Computed values

- rhombohedral W2GaC (R3m, rhombohedral), -1.2% biaxial strain in the (0001) plane: r2SCAN lowest zone-center optical phonon frequency (negative if imaginary) 81.69 cm⁻¹
- rhombohedral ordered Sc0.25Ga0.25Al0.5N (R3m, rhombohedral): SOGGA C13 92.78 GPa, C33 377.9 GPa, C44 17.51 GPa, Voigt-Reuss-Hill Poisson ratio ν_VRH 0.367
- hexagonal calcium magnesium silicide (CaMgSi) (P6_3mc, hexagonal): PET-OMAD-S (machine-learned potential) average volume per atom 22.2 Å^3/atom [experimental value: CaMgSi (Pnma): volume = 22.93 Å³/atom (296 K, diffraction)]
- GaAl3AsSb3 (R3m): PET-OMat-S+D3(BJ) (machine-learned potential) (remark: without LO-TO splitting) highest phonon wavenumber at q = 0 (without LO–TO splitting) 362 cm⁻¹